DFT results

ordered Hg$_2$TiTe$_{1.5}$S$_{0.5}$ in P3m1 (spin polarisation off) was studied in DFT-r2SCAN, where its mean atomic volume equals 26.5 Å3/atom.
ordered TiRu$_2$Sn$_{0.5}$Ge$_{0.5}$ in I4$_1$/amd was studied in r2SCAN+rVV10, where its mean atomic volume equals 14.4 Å3/atom.
Experimentally, Tl4ZrS4 (P-1) has a volume of 26.31 Å³/atom (296 K, diffraction). Tl4ZrS4 in P-1 was studied in r2SCAN+rVV10, where its mean atomic volume equals 26.3 Å3/atom.
Within DFT-r2SCAN, ordered W$_{0.5}$Mo$_{0.5}$NiP$_2$ in P$\bar{6}$m2 is found to have a mean atomic volume of 13.4 Å3/atom.
Ir2Si3S3 in R-3 was studied in DFT-r2SCAN, where its mean atomic volume equals 17.0 Å3/atom.
Within DFT-r2SCAN, Hf$_4$Pb$_2$C$_3$ in R$\bar{3}$m is found to have a mean atomic volume of 17.5 Å3/atom.
As measured, Si (Ia-3) has a volume of 18.26 Å³/atom (diffraction). type-II clathrate silicon was studied in DFT-r2SCAN, where its mean atomic volume equals 23.3 Å3/atom.
Within DFT-PBEsol, La$_2$Ni$_2$In in Cmmm is found to have a mean atomic volume of 22.1 Å3/atom.
Within DFT-r2SCAN, NiAg$_4$Au$_{11}$ in I4/mmm is found to have a mean atomic volume of 17.0 Å3/atom.
Within DFT-r2SCAN, Mn$_{20}$Co$_{59}$ in I$\bar{4}$ is found to have a mean atomic volume of 11.6 Å3/atom.
Within B3LYP, CaCd$_{11}$Zn$_{11}$BeO$_{24}$ in P1 is found to have a mean atomic volume of 14.3 Å3/atom.
Experimentally, V2O5 (Pmmn) has a volume of 12.65 Å³/atom (diffraction). Within r2SCAN+U, V2O5 in P42/mbc is found to have a mean atomic volume of 14.7 Å3/atom.
BeInI$_3$ in Pmma was studied in r2SCAN+rVV10, where its mean atomic volume equals 34.4 Å3/atom.
Within DFT-r2SCAN, ordered Ba$_{0.5}$Sr$_{0.5}$ZrNbGeO in P4/nmm is found to have a mean atomic volume of 19.1 Å3/atom.
Gd$_3$Lu$_4$ScH$_8$O$_8$ in P1 was studied in DFT-r2SCAN, where its mean atomic volume equals 13.2 Å3/atom.
CoSnIrTe$_2$S in P2$_1$ was studied in r2SCAN+rVV10, where its mean atomic volume equals 19.6 Å3/atom.